First-principles data

With r2SCAN, we obtain for Ni4Pt in I4/m a N(E) within ~0.4 eV of E_F of 1.139 states/eV per atom, a spin polarization around the Fermi energy of -71.68 % and a largest atomic spin magnetic moment of 0.820 μB. Calculations on Hf6C2O in P-31m with MACE-MPA-0 (machine-learned potential) yield a bulk modulus B of 169 GPa. With HSEsol, we obtain for Ba3NiO4 in R-3c (+2.4% uniaxial strain along [11-20], other dimensions held) a theoretical bandgap energy of 3.38 eV. Calculations on Br6CdCsGa in P312 with DD-r²SCANH yield a theoretical direct band gap of 5.326 eV. Calculations on NiPtRuW in I-4m2 with LDA yield a theoretical bandgap energy of 0.00 eV. Calculations on Al4LuS8Sc in C2/m with r2SCAN yield a bulk modulus B of 82 GPa. With PBEsol, we obtain for WTa2V3C3 in P3m1 a N(E) within ~0.2 eV of E_F of 0.433 states/eV per atom, a Voigt–Reuss–Hill shear modulus of 138.1 GPa, an E_Hill of 351.8 GPa, a c11 of 493.6 GPa, a c12 of 146.1 GPa and a c13 of 143.5 GPa. With SevenNet-l3i5 (machine-learned potential), we obtain for Ge2O7Y2 in C2/m a volume per atom of 14.6 A^3/atom. Experimentally, Ge2O7Y2 (P43212) has a volume of 13.01 Å³/atom (295 K, diffraction). Calculations on B2NP in Pmc2_1 with PET-OMAD-S (machine-learned potential) yield a Voigt–Reuss–Hill shear modulus of 200.0 GPa, an E_Hill of 461.1 GPa, a ν_VRH of 0.153, a Vickers hardness (empirical model) of 30.20 GPa, a longitudinal sound speed in the polycrystalline material of 12.32 km/s and a transverse elastic wave velocity in the polycrystal of 7.888 km/s. With HISS+SOC, we obtain for L12 Al3Mg a volume per atom of 17.4 A^3/atom. Calculations on Mg3HgO4 in P-43m with PBEsol yield an effective mass of electrons of 0.22 m_0. With r2SCAN, we obtain for AlInZn3 in P6_3mc a theoretical bandgap energy of 0.00 eV. Calculations on Ag3Na3Sb2 in R-3m (-1% uniaxial strain along [0001]) with vdW-DF2 yield a volume per atom of 28.3 A^3/atom. With r2SCAN, we obtain for Hf6O in P-31m (on the lattice of Ti6O) a N(E) within ~0.2 eV of E_F of 0.367 states/eV per atom. With TM, we obtain for Zr2Co2Ag in Immm (+1.5% biaxial strain in the (001) plane) a N(E) within ~0.2 eV of E_F of 0.674 states/eV per atom, a spin polarization around the Fermi energy of 4.90 % and a largest atomic spin magnetic moment of 0.632 μB. With SCAN, we obtain for ordered In0.25Al0.75Sb in P-4m2 a theoretical bandgap energy of 1.12 eV.